Calculated properties

Compound, Space group, Theory, Result, experiment
AgAlS2, P3m1, r2SCAN+rVV10, V/N 18.1 Å³/atom, volume = 18.14 Å³/atom (diffraction)
Ir4CoRe, "Amm2, no. 38", r2SCAN meta-GGA, maximum magnetic moment on an individual atom 1.82 Bohr magnetons; magnetic polarization J 0.00 T; absolute value of the spin polarization at E_F 0.0 %; ferromagnetic stabilization energy relative to the lowest competing magnetic order -33 meV per magnetic atom, -
MnK2Te2, "I-42d, no. 122", r2SCAN+rVV10, maximum magnetic moment on an individual atom 4.33 Bohr magnetons; magnetic polarization J 0.00 T; ferromagnetic stabilization energy relative to the lowest competing magnetic order -63 meV per magnetic atom, -
PtIrO4, P2/m, r2SCAN meta-GGA, ΔH_f -0.76 eV atom⁻¹, -
EuNi2As2, I4/mmm, r2SCAN meta-GGA, mass per unit volume 8.26 g/cm^3; decomposition energy ΔE_d (compound minus competing phases) -24 meV atom⁻¹; cohesive energy of the solid 4.24 eV atom⁻¹; electronic DOS g(E_F) 0.58 per eV per atom, -
ReCa3C3, "P63/m, no. 176", r2SCAN meta-GGA, mass per unit volume 4.26 g/cm^3; cohesive energy of the solid 5.24 eV atom⁻¹; electronic DOS g(E_F) 0.26 per eV per atom, -
KLuHgF6, P-6, r2SCAN meta-GGA, mass per unit volume 7.51 g/cm^3, -
NbSe2F2, "C2/m, no. 12", vdW-DF-cx, exfoliation energy normalised by in-plane area 17.9 meV/Å², -